DFT results

Compound & Space group & Functional & ΔE$_f$ [eV/atom] & experimental value \\
\hline
LaFe$_2$Pt$_3$ intermetallic & No. 191 & r²SCAN & -0.6 & - \\
rubidium palladium fluoride RbPdF$_3$ & No. 221 & r²SCAN & -2.1 & - \\
ClF$_5$ & No. 36 & r²SCAN & -0.7 & - \\
SrZn$_2$ intermetallic & No. 227 & r²SCAN & -0.2 & - \\
W$_2$MnFe$_3$ intermetallic & No. 194 & r²SCAN & 0.1 & - \\
Y$_3$Mn$_4$ZnGa intermetallic & No. 12 & r2SCAN+rVV10 & -0.3 & - \\
potassium calcium arsenide KCaAs & No. 216 & HSE06 & -0.8 & - \\
B2 CuY & - & r²SCAN & -0.2 & formation enthalpy -39 kJ/mol \\
GdPdSn intermetallic & No. 189 & PBE & -0.9 & - \\
Dy$_4$Rh$_7$Sn$_6$ intermetallic & No. 229 & r²SCAN & -0.9 & - \\
barium palladium platinum antimonide BaPdPtSb$_2$ & No. 139 & r²SCAN & -0.9 & - \\
lithium molybdenum selenide Li$_2$Mo$_3$Se$_4$ & No. 1 & r²SCAN & -0.9 & - \\
KSrCd$_4$ intermetallic & No. 44 & r²SCAN & -0.2 & - \\
layered LiMoO2 & R-3m & HSE06 & -1.8 & - \\
lithium barium zirconium fluoride LiBaZr$_2$F$_{11}$ & No. 12 & r²SCAN & -3.9 & - \\
MoBe2C2 & P63/mmc & PBE & -0.2 & - \\